According to DFT (PBEsol), tetragonal Al2 O6 Sr1 Ti1 (P4/mmm, No. 123) has a Debye characteristic temperature from elastic data of 794.3 K.

At the DFT (PBEsol) level, rhombohedral Hg1 S5 Zn4 (R3m, No. 160) shows a Debye characteristic temperature from elastic data of 292.1 K.

At the DFT (PBE) level, orthorhombic Ge1 O4 Sn1 (Cmmm, No. 65) shows a Debye characteristic temperature from elastic data of 585.8 K.

At the DFT (PBEsol) level, rhombohedral Cd2 Mg1 S4 Zn1 (R3m, No. 160) shows a Debye characteristic temperature from elastic data of 262.5 K.

At the MACE-MPA-0 (machine-learned potential) level, Al3As2P (Cmc21) shows a Debye characteristic temperature from elastic data of 394.0 K.

At the PET-MAD-S 1.6+D3(BJ) (machine-learned potential) level, monoclinic Al1 As1 In2 P2 (Cm, No. 8) shows a Debye characteristic temperature from elastic data of 315.8 K.

According to MACE-MPA-0 (machine-learned potential), rhombohedral Mg4 O7 Zn3 (R-3m, No. 166) (R-3m order with 43% unlike pairs) has a Debye characteristic temperature from elastic data of 626.3 K.

According to PET-MAD-S 1.6 (machine-learned potential), monoclinic Al3 Ga1 In2 N6 (Cm, No. 8) has a Debye characteristic temperature from elastic data of 618.4 K.

At the DFT (PBE) level, trigonal Ca2 F6 Sr1 (P-3m1, No. 164) shows a Debye characteristic temperature from elastic data of 432.8 K.

At the DFT (PBE) level, hexagonal Nb1 P2 Ta1 (P-6m2, No. 187) shows a Debye characteristic temperature from elastic data of 487.2 K.

At the bond-order (force field) level, rhombohedral Cd2 Se1 Te1 (R3m, No. 160) shows a Debye characteristic temperature from elastic data of 185.1 K.

At the PET-OMat-S (machine-learned potential) level, monoclinic Al3 As2 Ga3 Sb4 (Cm, No. 8) shows a Debye characteristic temperature from elastic data of 279.8 K.

At the DFT (PBE) level, tetragonal In1 N4 Sc2 Y1 (I-4m2, No. 119) shows a Debye characteristic temperature from elastic data of 639.1 K.

At the MACE-MPA-0+D3(BJ) (machine-learned potential) level, In6P3As2Sb (P1) shows a Debye characteristic temperature from elastic data of 230.7 K.

According to DFT (PBEsol), orthorhombic As2 B1 In3 P2 (Pmm2, No. 25) has a Debye characteristic temperature from elastic data of 269.4 K.

According to DFT (PBEsol), hexagonal Ba3 S2 Se1 (P-6m2, No. 187) has a Debye characteristic temperature from elastic data of 225.6 K.

At the DFT (PBE) level, trigonal O6 P1 Pb1 Sb1 (P312, No. 149) shows a Debye characteristic temperature from elastic data of 396.9 K.

According to DFT (PBE), BC8 Si (remark: doubtful) has a Debye characteristic temperature from elastic data of 629.2 K. As measured, Si (Ia-3) has a Debye temperature of 517 K (polycrystal, calorimetric, low-temperature heat capacity).

According to DFT-LDA, trigonal Mg3 S2 Te1 (P3m1, No. 156) has a Debye characteristic temperature from elastic data of 265.8 K.

According to DFT (PBE), trigonal As2 Hf1 S6 Tl2 (P-3, No. 147) has a Debye characteristic temperature from elastic data of 178.6 K.

According to DFT (PBEsol), Sc5AlN6 (P31m) has a Debye characteristic temperature from elastic data of 625.0 K.

According to DFT (PBEsol), trigonal C1 Si5 (P3m1, No. 156) has a Debye characteristic temperature from elastic data of 608.0 K.

At the PW91 level, LaGa2 (P6/mmm) shows a Debye characteristic temperature from elastic data of 322.3 K.

According to DFT (PBEsol), trigonal Al2 As3 In1 (P3m1, No. 156) has a Debye characteristic temperature from elastic data of 318.0 K.